First-principles data

With r²SCAN, we obtain for HfZr2NbN4 (space group P-6m2) (remark: without LO-TO splitting) an ω_max(Γ) of 653 cm⁻¹.

Calculations on rock-salt InTe with PET-OMat-S (machine-learned potential) yield an atomic volume of 31 Å³ per atom. Experiment gives it a volume of 29.22 Å³/atom (diffraction).